Simulation summary

| Formula | Symmetry | Functional | Result | experiment |
|---|---|---|---|---|
| orthorhombic YbBiGeO5 | Pbca | DFT (r2SCAN) | volume 14 A^3/atom | volume = 13.94 Å³/atom (295 K, diffraction) |
| orthorhombic LMP | Cmcm | r2SCAN+U | energy offset ΔE to the next same-spin valence band 0.03 eV | - |
| triclinic BaCuZn2F8 | P-1 | r2SCAN+U | magnetic moment per atom 0.1 μ_B/atom | - |
| tetragonal GaCrIrO6 | P42nm | hybrid DFT (HSE06) | maximum absolute local magnetic moment on Cr (atomic-sphere integration) 2.21 μ_B; maximum absolute local magnetic moment on Ir (atomic-sphere integration) 0.35 μ_B; maximum absolute local magnetic moment on O (atomic-sphere integration) 0.17 μ_B | - |